First-principles data

Formula, Symmetry, Method, Cell volume per atom [Å3/atom], observed
LiGeSbTe3, No. 44, DFT (r2SCAN), 28.1, -
NaMgBO3, C2/m, r2SCAN+rVV10, 9.7, "NaMgBO3 (C2/c): volume 10.02 Å³/atom (295 K, diffraction)"
Al4RaO7, No. 62, DFT (r2SCAN), 13.7, -
RuZnLaSrO6, No. 4, DFT (r2SCAN), 12.4, -